Crystal	Symmetry	Case	Functional	Remark	Computed minimum direct band gap [eV]	measured
alpha-quartz SiO2	P3121	-1% biaxial strain in the (0001) plane	r2SCAN+rVV10	-	6.458	unstrained SiO2 (P42/mnm): optical gap 8.75 eV (single crystal, 290 K, optical absorption threshold)
thallium iodide (TlI)	-	2D sheet, biaxial in-plane strain ε = +1.5%	PBE+SOC	-	2.545	-
Bi$_{2}$O$_{2}$Se	I4/mmm, tetragonal	-	PW91	-	1.533	-
ordered Hf$_{0.25}$Zr$_{0.75}$O$_{2}$	C2/m, monoclinic	-3% uniaxial strain parallel to [010]	PBEsol	-	3.554	-
Sr$_{2}$Ca$_{2}$As$_{2}$O	Cmm2, orthorhombic	(100)-plane biaxial strain: +1%	PBE0@PBE	-	2.852	-
aluminum tantalum oxide (AlTaO$_{4}$)	P$\bar{4}$m2, tetragonal	-	r2SCAN	-	3.498	-
zirconium bromide (ZrBr$_{4}$)	P2/c, monoclinic	-	r2SCAN+D3(BJ)	-	3.176	-
ordered Mg$_{0.5}$Zn$_{0.5}$O	R3m, rhombohedral	-	HSE06@PBE	-	3.456	Mg0.5Zn0.5O (alloy, P63mc): band gap 4.5 eV (film)
GaAlAsSb	P3m1	at 1 GPa	HSE06@PBE	-	0.920	-
barium silicide (Ba$_{3}$Si$_{2}$)	P4$_{3}$2$_{1}$2, tetragonal	-	HSE06	-	0.936	-
Janus SnSSe	P3m1	-	PBE+D3	-	1.116	-
ordered Na$_{0.8}$Li$_{0.2}$Br	I4/mmm, tetragonal	+1% uniaxial strain parallel to [001]	HSEsol	-	5.114	-
As$_{3}$SbSeTe$_{5}$	Cm, monoclinic	-	HSE06@PBE	doubtful: the step to a band edge, which was taken from another method's bands, may not hold here	0.541	-
ordered GeS$_{0.5}$Se$_{1.5}$	-	2D sheet, in the unit cell of Sn$_{2}$SSe$_{3}$	PBEsol	-	0.252	-
SnHfSi$_{2}$O$_{8}$	Imm2, orthorhombic	+1.6% biaxial strain in (001), no Poisson relaxation	HSE06@PBE	-	4.609	-
wurtzite AlSb	-	(10$\bar{1}$0)-plane biaxial strain: +2%	GW (G0W0 from PBE)	-	1.367	unstrained AlSb (F-43m): smallest direct gap 2.22 eV (300 K, optical)
cadmium mercury zinc selenide (Cd$_{2}$HgZn$_{3}$Se$_{6}$)	P3m1, trigonal	-	HSE06@PBE	-	1.057	-
GeC	R-3m	-	WC	-	1.793	-
ordered AgCl$_{0.5}$I$_{0.5}$	R$\bar{3}$m, rhombohedral	-	RPBE	-	0.902	-
potassium lanthanum tin oxide (KLaSn$_{2}$O$_{6}$)	P4/mmm, tetragonal	pressure: 2.5 GPa	PBE0@PBE	-	4.666	-
ordered Mg$_{0.25}$Cd$_{0.125}$Zn$_{0.625}$O	R3m, rhombohedral	(0001)-plane biaxial strain: +0.75%	PBE	-	0.379	-
potassium sodium chloride (K$_{2}$NaCl$_{3}$)	P$\bar{3}$m1, trigonal	(0001)-plane biaxial strain: +2.4%	r2SCAN+D3(BJ)	-	5.744	-
ordered Si$_{0.5}$Ge$_{0.5}$	Amm2, orthorhombic	(100)-plane biaxial strain: +2.4%	LDA	doubtful: the gap is so narrow that the bands may be crossed or inverted	0.226	-
Sb$_{2}$STe$_{2}$	R3m, rhombohedral	pressure: 1.5 GPa	HSEsol	doubtful: the step to a band edge, which was taken from another method's bands, may not hold here	0.514	-